Computed values

| compound | space group | case | experiment | functional | volume [Å³ per atom] |
|---|---|---|---|---|---|
| LuScSi2O7 | C2 | - | - | PBE | 12.3 |
| fluorite-type cobalt disilicide | Fm-3m | under biaxial strain of -2% in the (001) plane | unstrained CoSi2 (Fm-3m): volume 12.87 Å³/atom (diffraction) | GFN1-xTB (tight binding) | 13.6 |